Computed values

According to PET-OMAD-S (machine-learned potential), Pt3Cd3In2 in Pmm2 has a B_0 of 120 GPa. At the PBEsol level, YNiGa3 in Cmmm shows a formation energy per atom of -0.54 eV per atom. According to revPBE, Sr2HfPbO6 in Fm-3m has a theoretical E_g (direct) of 2.127 eV. According to PBEsol, Co2SiGe in P4/mmm (-2% [110] uniaxial strain) has a magnetization M of 0.27 μB/atom. According to PBE, ZnNiPCl in I-4m2 (at 1.5 gigapascals) has a DOS near E_F (about ±0.2 eV) of 0.559 states/eV per atom. At the PBEsol level, Ge5Si in Imm2 shows a longest Ge–X distance (X = first-shell neighbor) of 2.462 Å. According to PBE+rVV10L+U, TiTa3O8 in P4/mmm has a DOS near E_F (about ±0.4 eV) of 0.660 states/eV per atom, an electron spin polarization in an energy window around E_F of 32.06 % and a largest atomic spin magnetic moment of 1.338 Bohr magnetons. At the LDA level, a two-dimensional structure of Hg6Si2O7 shows an E_vac − E_CBM of 2.87 eV. According to SevenNet-0 (machine-learned potential), α-GeTe (biaxially strained by -0.5% in the (11-20) plane) has a strain energy of 0.244 meV per atom and a mean in-plane stress (negative in compression) of -0.282 GPa. According to SevenNet-l3i5 (machine-learned potential), CsPbCl3 in R3m (ε_biax = +1% in the (0001) plane, all other strains zero) has a strain energy of 1.039 meV per atom and a mean in-plane stress (negative in compression) of 0.428 GPa. At the PET-OMat-S (machine-learned potential) level, C40 VSi2 in P6422 (-1.5% biaxial strain in the (10-10) plane) shows an average volume per atom of 12.5 Å³ per atom. As measured, unstrained VSi2 (P6422) has a volume of 12.82 Å³/atom (diffraction). According to PBEsol, K2Na3F5 in I4/mmm (remark: doubtful) has a directional harmonic mean hole mass ⟨1/m_h*⟩⁻¹ of 4.039 m_0. At the PBEsol level, InGaAlAs3 in P3m1 shows a theoretical band-gap energy of 0.16 eV. According to r2SCAN, VIrSi2 in Pmc21 (-3% biaxial strain in the (001) plane, other dimensions held) has an average nearest-neighbor distance ⟨d_NN⟩ of 2.292 Å, a distance from silicon to the closest atom in its first coordination shell of 2.290 Å and a longest Si–X distance (X = first-shell neighbor) of 2.591 Å. According to r2SCAN, HfVO4 in Pc (remark: doubtful) has a DOS near E_F (about ±0.4 eV) of 0.257 states/eV per atom and an electron spin polarization in an energy window around E_F of 99.62 %. At the PET-OMAD-S (machine-learned potential) level, Al2AsSb in P3m1 (biaxially strained by -1% in the (0001) plane) shows an average volume per atom of 25.5 Å³ per atom.